{"compound": "Cd2MnS3", "space_group": "P6_3mc", "method": "DFT-LDA", "remark": "not the ground state", "largest single-site spin moment (m_max) [μ_B]": 4.252}
{"compound": "MgV2Br6", "space_group": "C2/m", "system": "at the lattice parameters of MgV2Cl6", "method": "HISS", "largest single-site spin moment (m_max) [μ_B]": 2.686}
{"compound": "VPb2Br6", "space_group": "C2/m", "system": "at the lattice parameters of VPb2I6", "method": "rVV10", "largest single-site spin moment (m_max) [μ_B]": 2.679}
{"compound": "Rb2MnF4 (rubidium tetrafluoromanganate(II))", "space_group": "I4/mmm", "method": "HSE12", "remark": "not the ground state", "largest single-site spin moment (m_max) [μ_B]": 4.473}
{"compound": "BaInFeF6", "space_group": "P3m1", "method": "DFT (PBEsol)", "largest single-site spin moment (m_max) [μ_B]": 3.992}
{"compound": "CoC2N2S2", "space_group": "C2/m", "system": "at a pressure of 1.5 GPa", "method": "rVV10", "largest single-site spin moment (m_max) [μ_B]": 0.776, "experiment": "CoC2N2S2 (C2/m) at ambient pressure: ordered moment 3.02 μB (for Co, 1.5 K, neutron powder diffraction)"}
{"compound": "RbFeTe2", "space_group": "C2/c", "method": "optB86b-vdW+U", "largest single-site spin moment (m_max) [μ_B]": 3.551}
{"compound": "SrMoF6", "space_group": "P312", "system": "+1.6% (11-20) biaxial strain", "method": "HSE06 hybrid DFT", "largest single-site spin moment (m_max) [μ_B]": 1.275}